First-principles data

Task: estimate the EAM (force field) result for rhombohedral Pt₂Au₃ [R3̄m] ((0001) biaxial strain, ε = +1%) (remark: without LO-TO splitting).
Answer: highest Γ-point phonon frequency 156 cm⁻¹

Task: estimate the r2SCAN result for monoclinic MgSnO₃ [C2/m] (remark: without LO-TO splitting).
Answer: highest Γ-point phonon frequency 703 cm⁻¹

Task: estimate the PET-MAD-S 1.6+D3(BJ) (machine-learned potential) result for monoclinic BiSeBr [P2₁/m] (remark: without LO-TO splitting).
Answer: highest Γ-point phonon frequency 181 cm⁻¹
As measured, BiSeBr (Pnma) has a highest zone-centre phonon of 180 cm⁻¹ (film, Raman).

Q: What does rVV10 give for Ta6Te3S [Amm2] (-3% uniaxial strain along [010], other dimensions held) (remark: without LO-TO splitting)?
A: The highest Γ-point phonon frequency is 282 cm⁻¹.

Q: What does r2SCAN give for trigonal Ba₃SrNb₂O₉ [P3̄m1] (remark: without LO-TO splitting)?
A: The highest Γ-point phonon frequency is 830 cm⁻¹.

Q: What does r2SCAN give for trigonal NaLiCdO₂ [P3m1] ((112̄0) biaxial strain, ε = -1.5%) (remark: without LO-TO splitting)?
A: The highest Γ-point phonon frequency is 509 cm⁻¹.

Task: estimate the PET-OMAD-S (machine-learned potential) result for hcp Ba (relaxed from Cmcm) (remark: without LO-TO splitting).
Answer: highest Γ-point phonon frequency 68 cm⁻¹

Task: estimate the HSE06 result for orthorhombic Ga₄AlP₄Sb [Imm2] ((001) biaxial strain, ε = -3%) (remark: without LO-TO splitting).
Answer: highest Γ-point phonon frequency 464 cm⁻¹

Task: estimate the PBEsol result for monoclinic CaMg₃H₄N₄ [P2] (remark: without LO-TO splitting).
Answer: highest Γ-point phonon frequency 3153 cm⁻¹

Q: What does PBEsol give for orthorhombic Y₂Sc₂GaN₅ [Immm] (remark: without LO-TO splitting)?
A: The highest Γ-point phonon frequency is 643 cm⁻¹.

Q: What does HSE06 give for TlCu3S2 [C2/m] (remark: without LO-TO splitting)?
A: The highest Γ-point phonon frequency is 320 cm⁻¹.

Q: What does MACE-MPA-0 (machine-learned potential) give for rock-salt InTe ((111) biaxial strain, ε = +2.4%) (remark: without LO-TO splitting)?
A: The highest Γ-point phonon frequency is 63 cm⁻¹.

Q: What does r2SCAN give for monoclinic InGaB₂N₃Sb [Cm] (remark: without LO-TO splitting)?
A: The highest Γ-point phonon frequency is 1283 cm⁻¹.

Task: estimate the PBEsol result for tetragonal Al₂NP [P4̄m2] (remark: without LO-TO splitting).
Answer: highest Γ-point phonon frequency 621 cm⁻¹

Task: estimate the PBEsol result for tetragonal HfTiMoNi [P4mm] (remark: without LO-TO splitting).
Answer: highest Γ-point phonon frequency 277 cm⁻¹

Task: estimate the PBEsol result for trigonal InAl₃As₃Sb [P3m1] (remark: without LO-TO splitting).
Answer: highest Γ-point phonon frequency 368 cm⁻¹